Simulation summary

Calculations on Cr3MnAl2 (#99) with r2SCAN meta-GGA yield a calculated band gap of 0.00 eV.
With G0W0 from HSE06 with spin-orbit coupling, we obtain for CdInAsS (#160) (start: HSE06) a calculated band gap of 1.06 eV.
Calculations on scheelite-type CaZnF4 with HSEsol yield a calculated band gap of 7.70 eV.
With r2SCAN0, we obtain for DyNbO4 (#15) (remark: 4f levels left out) a calculated band gap of 6.40 eV. Experimentally, DyNbO4 (C2/c) has a band gap of 4.9 eV (monoclinic fergusonite, powder, 300 K, diffuse reflectance).
Calculations on La5Sn4 (#64) with r2SCAN meta-GGA yield a calculated band gap of 0.00 eV.
With r2SCAN+U, we obtain for CaCu2V2O8 (#14) a calculated band gap of 1.96 eV.
With HSE06 hybrid DFT, we obtain for Bi4As2Se3 (P-3m1) a calculated band gap of 0.00 eV.
With r2SCAN meta-GGA, we obtain for Li2Ni5Si (#123) a calculated band gap of 0.00 eV.